| Compound | Symmetry | Method | Cell volume per atom [Å³ per atom] | measured |
|---|---|---|---|---|
| rhodochrosite (MnCO₃) | - | DFT (LDA) | 9.5 | volume = 10.29 Å³/atom (295 K, diffraction) |
| ThSi | Pnma | BEEF-vdW | 24.3 | volume = 24.08 Å³/atom (diffraction) |
| monoclinic Li₂ZrO₃ | C2/c, No. 15 | optB86b-vdW | 10.1 | - |
| CeOs4P12 | Im-3 | r2SCAN+D4 | 15.4 | - |
| Ruddlesden–Popper Sr₃Ti₂O₇ | - | vdW-DF-cx | 12.8 | volume = 12.92 Å³/atom (diffraction) |
| B2 CoAl | Pm-3m | HSEsol | 11.4 | - |
| Tl₄PbTe₃ | I4/mcm, No. 140 | optB86b-vdW | 32.5 | volume = 31.96 Å³/atom (diffraction) |
| Y₃Fe₅O₁₂ | Ia3̄d, No. 230 | DFT-r2SCAN | 11.8 | volume = 11.85 Å³/atom (diffraction) |
| fangite (Tl₃AsS₄) | - | vdW-DF2 | 32.0 | volume = 27.39 Å³/atom (diffraction) |
| ZrTe₃O₈ | Ia3̄, No. 206 | DFT-HSE06 | 15.7 | volume = 15.06 Å³/atom (293 K, diffraction) |
| Nowotny–Juza LiZnN | - | PBE+D3 | 9.5 | volume = 9.67 Å³/atom (diffraction) |
| Ba2Cu3O4Cl2 | I4/mmm | AM05 | 19.4 | volume = 19.10 Å³/atom (diffraction) |
| ScNi2 | Fd-3m | r2SCAN0 | 13.8 | volume = 13.72 Å³/atom (diffraction) |
| wurtzite BeO | P63mc | r2SCAN+D3 | 6.8 | volume = 6.90 Å³/atom (diffraction) |
| galaxite (MnAl₂O₄) | - | MS2 | 9.8 | - |
| elpasolite Cs₂NaFeCl₆ | - | r2SCAN+D3 | 27.2 | volume = 27.64 Å³/atom (300 K, diffraction) |
| helvine (Be₃Mn₄Si₃O₁₂S) | - | LAK | 12.4 | volume = 12.14 Å³/atom (diffraction) |
| ErVO₄ | I4₁/amd, No. 141 | optB86b-vdW | 13.0 | volume = 13.17 Å³/atom (diffraction) |
| L12 FePd₃ | - | rVV10 | 15.0 | - |
| Ce₃Ga₃Ge₂O₁₀S₃ | P6̄2c, No. 190 | DFT-PBEsol | 15.3 | - |
| Mg2Si | Fm-3m | DFT-PBE | 21.5 | volume = 21.22 Å³/atom (diffraction) |
| foordite SnNb₂O₆ | - | r2SCAN0 | 12.8 | volume = 12.87 Å³/atom (diffraction) |
| orthorhombic CuGeO₃ | - | r2SCANh | 12.1 | volume = 11.95 Å³/atom (diffraction) |
| β′-MgAg | - | DFT (LDA) | 16.9 | volume = 16.85 Å³/atom (diffraction) |